Co2Ni2GeSi3 (Pm) (-0.5% biaxial strain in the (001) plane) was studied in DFT (PBE), where its unit-cell parameter a equals 5.235 Å, its lattice constant b equals 3.194 Å, its c lattice constant equals 5.911 Å, its ρ$_{calc}$ equals 6.588 g/cm^3, its nearest-neighbor distance averaged over all atoms equals 2.293 Å and its minimum first-shell coordination distance d$_{min}$ of Ge equals 2.349 Å. BiCuBr$_{2}$I$_{2}$ (P2/m) was studied in PBE+D3(BJ), where its unit-cell parameter a equals 6.485 Å, its lattice constant b equals 4.068 Å, its c lattice constant equals 7.263 Å, its ρ$_{calc}$ equals 5.952 g/cm^3, its nearest-neighbor distance averaged over all atoms equals 2.842 Å and its lattice angle β of the conventional cell equals 92.47 deg. Within rev-vdW-DF2, SnGeSSe (Pm) is found to have a unit-cell parameter a of 4.429 Å, a lattice constant b of 3.939 Å, a c lattice constant of 11.04 Å, a ρ$_{calc}$ of 5.215 g/cm^3, a nearest-neighbor distance averaged over all atoms of 2.601 Å and a lattice angle β of the conventional cell of 90.35 deg. Experimentally, CsBSe3 (P21/c) has a = 7.57, b = 12.791, c = 6.171 Å (X-ray diffraction, on the paper's own axes). Within DFT (PBEsol), CsBSe3 (P21/c) (-1% uniaxial strain along [010]) is found to have a unit-cell parameter a of 7.551 Å, a lattice constant b of 12.55 Å, a c lattice constant of 6.177 Å, a ρ$_{calc}$ of 4.475 g/cm^3, a nearest-neighbor distance averaged over all atoms of 2.359 Å and a minimum first-shell coordination distance d$_{min}$ of Cs of 3.594 Å. Experimentally, unstrained SiC (α (6H), P63mc) has a density of 3.2 g/cm³. Experimentally, unstrained SiC (α, P63mc) has a = 3.082, c = 15.112 Å. 6H-silicon carbide ((11-20) in-plane biaxial strain of +1.2%) was studied in DFT (PBEsol), where its unit-cell parameter a equals 3.105 Å, its c lattice constant equals 15.30 Å, its ρ$_{calc}$ equals 3.152 g/cm^3, its nearest-neighbor distance averaged over all atoms equals 1.894 Å, its minimum first-shell coordination distance d$_{min}$ of Si equals 1.893 Å and its maximum first-shell Si–neighbour separation r$_{max}$ equals 1.914 Å. Within PBE+D3(BJ), ordered W$_{0.25}$Mo$_{0.75}$S$_{2}$ (Pmm2) ((010) in-plane biaxial strain of +1.5%) is found to have a unit-cell parameter a of 3.197 Å, a lattice constant b of 12.03 Å, a c lattice constant of 5.538 Å, a ρ$_{calc}$ of 5.680 g/cm^3, a nearest-neighbor distance averaged over all atoms of 2.410 Å and a minimum first-shell coordination distance d$_{min}$ of W of 2.408 Å. Within PBE+D3(BJ), SbAsP2 (P1) is found to have a unit-cell parameter a of 3.732 Å, a lattice constant b of 4.186 Å, a c lattice constant of 5.766 Å, a ρ$_{calc}$ of 5.034 g/cm^3, a nearest-neighbor distance averaged over all atoms of 2.425 Å and a minimum first-shell coordination distance d$_{min}$ of Sb of 2.575 Å. Experimentally, unstrained Nd2NiO4 (K2MgF4 type, I4/mmm) has a = 3.81, c = 12.31 Å. Within DFT (PBEsol), Nd2NiO4 (I4/mmm) (-2% biaxial strain in the (110) plane) is found to have a unit-cell parameter a of 3.814 Å, a c lattice constant of 11.62 Å, a ρ$_{calc}$ of 8.079 g/cm^3, a nearest-neighbor distance averaged over all atoms of 2.112 Å, a minimum first-shell coordination distance d$_{min}$ of Ni of 1.907 Å and a maximum first-shell Ni–neighbour separation r$_{max}$ of 1.907 Å. In experiments on Sb2SeTe2 (R-3m), a = 4.188, c = 29.937 Å (302 K, diffraction). Within PBE+D3(BJ), tetradymite-type Sb$_{2}$SeTe$_{2}$ is found to have a unit-cell parameter a of 4.192 Å, a c lattice constant of 29.22 Å, a ρ$_{calc}$ of 6.470 g/cm^3, a nearest-neighbor distance averaged over all atoms of 2.988 Å, a minimum first-shell coordination distance d$_{min}$ of Te of 2.986 Å and a maximum first-shell Te–neighbour separation r$_{max}$ of 2.986 Å. Measurements on Cd3Sb2 (monoclinic) find a density of 7.07 g/cm³. Within r2SCAN meta-GGA, Cd$_{3}$Sb$_{2}$ (Pn-3m) is found to have a unit-cell parameter a of 6.763 Å, a ρ$_{calc}$ of 6.236 g/cm^3 and a nearest-neighbor distance averaged over all atoms of 2.928 Å. Within PBE+U, EuLuCuS3 (Cmcm) is found to have a unit-cell parameter a of 3.891 Å, a lattice constant b of 12.95 Å and a c lattice constant of 10.04 Å. Within r2SCAN meta-GGA, SrCa$_{2}$P$_{2}$O$_{8}$ (R-3m) (uniaxial strain ε = +1.2% along [0001]) is found to have a unit-cell parameter a of 5.266 Å, a c lattice constant of 19.28 Å, a ρ$_{calc}$ of 3.848 g/cm^3, a nearest-neighbor distance averaged over all atoms of 1.743 Å, a minimum first-shell coordination distance d$_{min}$ of O of 1.536 Å and a maximum first-shell O–neighbour separation r$_{max}$ of 1.542 Å. Sn$_{2}$SrCaO$_{6}$ (P4/mmm) was studied in r2SCAN meta-GGA, where its unit-cell parameter a equals 4.045 Å, its c lattice constant equals 8.089 Å, its ρ$_{calc}$ equals 5.784 g/cm^3 and its nearest-neighbor distance averaged over all atoms equals 2.185 Å. Cu$_{4}$OCl$_{2}$ (I4/mmm) (pressurized to 9 GPa) was studied in DFT (PBEsol), where its unit-cell parameter a equals 3.708 Å, its c lattice constant equals 13.31 Å, its ρ$_{calc}$ equals 6.190 g/cm^3, its nearest-neighbor distance averaged over all atoms equals 2.045 Å, its minimum first-shell coordination distance d$_{min}$ of O equals 1.854 Å and its maximum first-shell O–neighbour separation r$_{max}$ equals 1.854 Å. Within DFT (PBE), Cd3HgZn2Se6 (P3m1) (-0.75% biaxial strain in the (0001) plane) is found to have a unit-cell parameter a of 4.231 Å, a c lattice constant of 21.24 Å, a ρ$_{calc}$ of 5.761 g/cm^3, a nearest-neighbor distance averaged over all atoms of 2.578 Å, a minimum first-shell coordination distance d$_{min}$ of Hg of 2.674 Å and a maximum first-shell Hg–neighbour separation r$_{max}$ of 2.688 Å. Within DFT (PBEsol), IrFe (R-3m) is found to have a unit-cell parameter a of 2.651 Å, a c lattice constant of 12.62 Å, a ρ$_{calc}$ of 16.08 g/cm^3, a nearest-neighbor distance averaged over all atoms of 2.602 Å, a minimum first-shell coordination distance d$_{min}$ of Fe of 2.602 Å and a maximum first-shell Fe–neighbour separation r$_{max}$ of 2.651 Å.